According to r2SCAN+rVV10, LiIn4As3 (space group R-3m, No. 166) has a total magnetic moment per atom of 0.00 μB per atom.
At the r2SCAN level, VPt2Al3 (space group C2/m, No. 12) (remark: the magnetic order is undecided) shows a largest site-resolved magnetic moment of 2.21 μ_B, a saturation magnetic polarisation Js of 0.36 T and a magnitude of the spin polarization at the Fermi level of 35 %.
At the r2SCAN level, the (101) surface of BaLaV2O6 (space group P4/mmm) shows an E_surf of 1.20 J m⁻².
According to PBEsol, Nb3Mn (space group Pm-3n) has a ΔEf of 0.04 eV/atom.
According to r2SCAN, V2AsSe (space group P-6m2, No. 187) has a mass per unit volume of 6.05 g/cm3, an energy above the lowest-energy combination of other phases of 64 meV/atom and a cohesion energy of 4.48 eV/atom.
According to r2SCAN, Ti2Ga3 (space group P4/m, No. 83) (spin-paired calculation) has an average volume per atom of 15.5 A^3/atom. In the lab, Ti2Ga3 (P4/m) shows a volume of 15.84 Å³/atom (diffraction).
At the HSE06 fit to orders level, CrSi2O5 (space group C2/m, No. 12) (transition: Néel) shows a mean-field Néel temperature T_N from HSE06 energy mapping of 1253 K, a HSE06 Weiss constant from a fit to ordered spin states of -1454 K, a magnon bandwidth from HSE06 energy mapping of 154 meV and a spin-wave velocity vsw from exchange constants fitted to magnetic orders in HSE06 of 62.1 km s⁻¹.
At the vdW-DF3-opt2 level, MgAl2Sb2Se4 (space group P-3m1, No. 164) shows a total magnetic moment per atom of 0.00 μB per atom.
At the r2SCAN+U level, FeMoO4 (space group I41md) shows a stabilisation energy of spiral magnetic order with respect to the lowest-energy collinear order of 4.8 meV per magnetic atom, a spin-spiral twist rate q of 325 ° per nm, a real-space periodicity of the spiral magnetic order of 11 Å and a deviation from collinearity of the nearest mutually rotated spins in the spin spiral of 60 degrees.
According to r2SCAN, the Mn4IrGa (21-2) surface (space group P2_1/m, No. 11) has an electron work function of 4.55 eV.
According to r2SCAN+rVV10, InSnSiSb (space group Pm) has a total magnetic moment per atom of 0.00 μB per atom.
According to r2SCAN+U, Cs2BaMo2O8 (space group R-3m) has a total magnetic moment per atom of 0.00 μB per atom.
At the r2SCAN level, the InGa7As8 (110) surface (space group F-43m, No. 216) shows an E_surf of 0.68 J m⁻².
At the r2SCAN+rVV10 level, Ag2TaSbO6 (space group Pbca, No. 61) shows a computed band gap of 1.12 eV.
At the r2SCAN+rVV10 level, the (110) surface of SrSn3Se4 (space group Pm-3m) shows an E_surf of 0.46 J m⁻².
According to r2SCAN+rVV10, PdGeSb2S6 (space group C2/m, No. 12) has an average volume per atom of 23.8 A^3/atom.
According to r2SCAN, NiTi2NbN5 (space group Cm, No. 8) has an average volume per atom of 10.6 A^3/atom.
At the r2SCAN level, Ba4Mo3TcO12 (space group Im-3m) shows a largest site-resolved magnetic moment of 1.29 μ_B, a saturation magnetic polarisation Js of 0.00 T, a magnitude of the spin polarization at the Fermi level of 0.00 % and an E(lowest non-FM order) − E(FM) of -90 meV per magnetic atom.
At the r2SCAN level, Sc2BiTe (space group P-6m2, No. 187) shows a shear modulus of 39 GPa and a Young's modulus E of 97 GPa.
At the r2SCAN+rVV10 level, CuSc2O3(TeO3) (space group P-1, No. 2) shows a mass per unit volume of 4.79 g/cm3, an energy above the lowest-energy combination of other phases of 110 meV/atom and a cohesion energy of 5.59 eV/atom.
At the r2SCAN+U level, CuHgO2 (space group P4_12_12, No. 92) shows a mass per unit volume of 8.72 g/cm3.
According to r2SCAN, LiMg2CoFeS5 (space group P3m1, No. 156) has a largest site-resolved magnetic moment of 3.37 μ_B, a saturation magnetic polarisation Js of 0.00 T, a magnitude of the spin polarization at the Fermi level of 0.00 % and an E(lowest non-FM order) − E(FM) of -130 meV per magnetic atom.
According to r2SCAN, Y8Si (space group P2_1/c, No. 14) (spin-paired calculation) has an average volume per atom of 31.5 A^3/atom.
According to optB86b-vdW, RuS6 (space group P2_1/c, No. 14) has an average volume per atom of 20.9 A^3/atom.
According to r2SCAN, Ba3Mn3O7 (space group C2/c) has a mass per unit volume of 6.04 g/cm3 and a cohesion energy of 5.23 eV/atom.
According to r2SCAN, Be2BCN (space group Pmmn, No. 59) has a bulk elastic modulus of 189 GPa.
According to RPBE, rock-salt hafnium monocarbide (compare: elements) has a bandgap computed using the RPBE functional of 0.00 eV.
According to r2SCAN+U, Sr4NiO5 (space group C2/m, No. 12) has an average volume per atom of 15.4 A^3/atom.
According to r2SCAN+rVV10, MgHfPt2Sb2 (space group P-4m2) has a total magnetic moment per atom of 0.00 μB per atom.
According to r2SCAN, LaYIn4 (space group Pmma, No. 51) has an average volume per atom of 27.1 A^3/atom.
According to r2SCAN, Mn5Fe3C4 (space group Amm2, No. 38) has a ΔEf of 0.24 eV/atom.
At the r2SCAN level, YScO2(O2) (space group Cm, No. 8) shows an average volume per atom of 11.7 A^3/atom.